Computed values

Formula & Symmetry & System & Functional & Remark & Result & measured \\
\hline
In6S7 & P21/m & - & BLYP & - & atomic volume 26.3 A^3/atom & volume 22.86 Å³/atom (diffraction) \\
Cs2W3O9(TeO3) & P63 & - & BEEF-vdW & - & elastic stiffness constant C33 35.9 GPa; elastic stiffness constant C44 16.8 GPa; elastic stiffness constant C66 34.8 GPa & - \\
delafossite CuGaO2 & - & - & RPBE & - & atomic volume 11.7 A^3/atom & volume 11.32 Å³/atom (diffraction) \\
LiEuPSe4 & Ama2 & - & PBE+D3 & - & unit-cell edge length a 9.651 Å; b 9.727 Å; c lattice constant 7.202 Å & a = 10.559, b = 10.415, c = 6.492 Å (crystal structure refinement, on the paper's own axes) \\
chalcopyrite MnGeP2 & - & single point on the r2SCAN geometry & G₀W₀@r²SCAN & - & calculated minimum vertical gap between the valence and conduction bands 1.95 eV & - \\
LiN3 & C2/m & - & optB86b-vdW & - & heat of formation -0.24 eV atom⁻¹ & formation enthalpy 10.8 kJ/mol (298 K) \\
monoclinic WO2 & P21/c & - & vdW-DF-cx & - & total magnetic moment per atom 0.00 μB per atom & - \\
tetragonal SrC2 & I4/mmm & - & B3LYP & - & unit-cell edge length a 4.164 Å; c lattice constant 6.818 Å & a = 4.11 Å \\
wurtzite BeO & - & - & r²SCAN+D3 & the highest polar mode's & Γ-point TO mode frequency 749 cm-1 & zone-centre TO phonon 21.1 THz, or 704 cm⁻¹ \\
cubic BP & - & - & B3LYP & - & isotropic modulus of rigidity 173 GPa; E_iso 382 GPa; isotropic transverse contraction ratio 0.106; elastic stiffness constant C11 356 GPa; elastic stiffness constant C12 64.9 GPa; elastic stiffness constant C13 64.9 GPa & shear modulus 136 GPa, Young's modulus 362 GPa (polycrystal, nanoindentation), Poisson's ratio 0.19, C11 315 GPa (cubic, single crystal, 298 K), C12 100 GPa (293 K) \\
EuPO4 & P21/c & - & LAK & - & unit-cell edge length a 6.409 Å; b 6.954 Å; c lattice constant 8.121 Å; unit cell parameter beta 126.40 deg & b = 6.862 Å (diffraction, on the paper's own axes) \\
Ti2AlC MAX phase & P63/mmc & - & vdW-DF2 & - & elastic stiffness constant C33 248 GPa; elastic stiffness constant C44 98.2 GPa; elastic stiffness constant C66 107 GPa & - \\
hcp Mg & - & - & r²SCAN+rVV10 & the same as without the splitting, since it has no polar mode & highest Γ-point phonon frequency including LO-TO splitting 266 cm-1 & - \\
tetragonal TlInTe2 & - & r2SCAN+rVV10 optimized structure & LAK & - & calculated minimum vertical gap between the valence and conduction bands 1.18 eV & - \\
calomel (HgCl) & - & - & optB86b-vdW & - & heat of formation -0.66 eV atom⁻¹ & formation enthalpy -265.4 kJ/mol for Hg2Cl2 (calomel, 298.15 K) \\
C15 CaAl2 & Fd-3m & - & PBEsol, Reuss's bound at 300 K, on the crystal relaxed again in that & - & K0 56 GPa & bulk modulus 47 GPa \\